## rubidium bismuth indium chloride RbBiIn$_{2}$Cl$_{6}$ (R3, no. 146)
SevenNet-l3i5 (machine-learned potential) results
min. optical phonon freq. at Γ (imag. as negative): 36.66 cm^-1

## Mg$_{3}$CdSTe$_{3}$ (R3m, no. 160)
r2SCAN results
volume per atom: 31 Å³/atom

## HgCdZnSe$_{2}$Te (Cm, no. 8)
PBEsol results
max. Γ phonon freq. (computed cell): 203.2 cm^-1
formation energy referenced to the P3m1 phases of Cd$_{2}$HgSe$_{2}$Te and Zn$_{2}$HgSe$_{2}$Te: -0.009 meV atom⁻¹

## tin sesquioxide (P2$_{1}$/c, no. 14), -0.75% biaxial strain in the (001) plane
r2SCAN results
calculated bandgap: 1.6 eV

## CuGeSbTe (R3m, no. 160)
HSE06 results
electronic density of states near the Fermi level (within about 0.2 eV): 0.094 states/eV per atom

## magnesium zinc nitride Mg$_{2}$ZnN$_{2}$ (C2/m, no. 12)
r2SCANh results
volume per atom: 13 Å³/atom

## Ga$_{4}$Mg$_{4}$PN$_{3}$ (I4mm, no. 107)
PBEsol results
calculated bandgap: 0.0 eV

## NbCsTeO$_{6}$ (P312, no. 149)
DD-PBE0 results
calculated bandgap: 4.8 eV

## scheelite-type BaMoO4 (I41/a), +2.4% uniaxial strain along [100], other dimensions held
HSE06 results
calculated lowest direct bandgap: 5.555 eV
experiment: unstrained BaMoO4 (scheelite, I41/a): optical gap 4.5 eV (powder, ball-milled 5 h at 500 rpm, crystallite size 24 nm, UV-Vis absorption)

## AgHg2GaS4 (I-42m), +2% biaxial strain in the (001) plane
HSE06 results
calculated lowest direct bandgap: 1.156 eV
strain-induced change in total energy: 3.137 meV atom⁻¹
average in-plane normal stress (+ tensile, − compressive): 1.043 GPa

## GeSbS$_{3}$ (R$\bar{3}$, no. 148)
rVV10 results
electron band mass: 0.16 m_0

## intermetallic Ti$_{2}$Ru$_{4}$NiAl$_{3}$ (P4mm, no. 99)
r2SCAN results
electronic density of states near the Fermi level (within about 0.2 eV): 0.431 states/eV per atom

## antiperovskite InNi$_{3}$C
r2SCAN results
electronic density of states near the Fermi level (within about 0.2 eV): 0.420 states/eV per atom

## intermetallic ScPd$_{2}$Cu (I4/mmm, no. 139)
PBEsol results
electronic density of states near the Fermi level (within about 0.2 eV): 0.318 states/eV per atom
average Fermi velocity: 6.363 10⁵ m/s
G$_{VRH}$: 58.38 GPa
VRH Young's modulus: 155.4 GPa
single-crystal elastic constant C11: 207.1 GPa
single-crystal elastic constant C12: 119.7 GPa

## zirconium nickel silicide ZrNi$_{2}$Si$_{2}$ (I4/mmm, no. 139), -2.25% biaxial strain in the (110) plane, other dimensions held
PBEsol results
min. optical phonon freq. at Γ (imag. as negative): 179.1 cm^-1

## niobium carbide Nb$_{3}$C (Cmcm, no. 63)
vdW-DF2 results
formation energy: -0.1 eV/atom

## intermetallic Pt$_{2}$CuAl (Pmmm, no. 47)
PBEsol results
remark: without LO-TO splitting
highest optical phonon frequency at Γ: 300 cm^-1

## magnesium metasilicate post-perovskite (Cmcm, no. 63)
rigid-ion Morse (force field) results
volume per atom: 9 Å³/atom
experiment: MgSiO3 (Pbca): volume 10.41 Å³/atom (diffraction)

## MgCd2Te3 (P3m1)
PBEsol results
min. optical phonon freq. at Γ (imag. as negative): 18.26 cm^-1

## gallium aluminum antimonide GaAl$_{4}$Sb$_{5}$ (Cm, no. 8)
OFR2 results
m$_{h}$* (harmonic average over directions): 0.173 m_0

## Pt3Al (Pm-3m), -1.5% uniaxial strain along [111]
MEAM (force field) results
volume per atom: 14 Å³/atom

## In$_{4}$GaAsBi$_{4}$ (R3m, no. 160)
r2SCAN results
remark: doubtful; metallic, and in good metals electrons carry most of the heat; the lattice part leaves out scattering by electrons, so may be too high
orientation-averaged phonon thermal conductivity at room temperature: 3.506 W/(m·K)
lattice contribution to the c-axis thermal conductivity at room temperature: 2.626 W/(m·K)
average κ$_{L}$ at room temperature (isotopically pure): 3.510 W/(m·K)

## yttrium iron gallium carbide YFe$_{2}$Ga$_{2}$C (P4/mmm, no. 123), -1.5% biaxial strain in the (001) plane
LDA results
electronic density of states near the Fermi level (within about 0.2 eV): 0.589 states/eV per atom
strain-induced change in total energy: 8.219 meV atom⁻¹
average in-plane normal stress (+ tensile, − compressive): -7.171 GPa

## vanadium telluride V$_{2}$Te (I4/mmm, no. 139)
AM05 results
min. optical phonon freq. at Γ (imag. as negative): -63.98 cm^-1